Computed values

CrW3S8 [P-6m2] by r²SCAN+rVV10 => total magnetic moment per atom 0.00 μB/atom
Ga2CrS4 [P-1] by r²SCAN+rVV10 => total magnetic moment per atom 0.00 μB/atom
orthorhombic LiLa4NiO8 [Cmmm] by r²SCAN+U => total magnetic moment per atom 0.00 μB/atom
tetragonal NaNpF4 [I4_1/amd] by r2SCAN => total magnetic moment per atom 0.00 μB/atom
Gd(SO4)F [Pnma] by r2SCAN => total magnetic moment per atom 0.00 μB/atom
triclinic Ca2MgFe(CO3)4 [P-1] by r²SCAN+U => total magnetic moment per atom 0.20 μB/atom
melilite Sr2CoSi2O7 by r²SCAN+U => total magnetic moment per atom 0.00 μB/atom [experiment: saturation moment per atom = 0.2917 μB (single crystal, in a saturating field, 2 K, high-field magnetization up to 32 T)]
tetragonal PdCrSbO6 [P4_2nm] by r²SCAN+U => total magnetic moment per atom 0.00 μB/atom
orthorhombic BiRuO4 [Cmcm] by r2SCAN => total magnetic moment per atom 0.00 μB/atom
rhombohedral Ag6IrF12 [R-3] by r2SCAN => total magnetic moment per atom 0.16 μB/atom
monoclinic Sr2Mn2SnO8 [C2/m] by r²SCAN+U => total magnetic moment per atom 0.00 μB/atom
L21 Cu2MnSn by r2SCAN => total magnetic moment per atom 1.03 μB/atom [experiment: saturation moment per atom = 1.02 μB]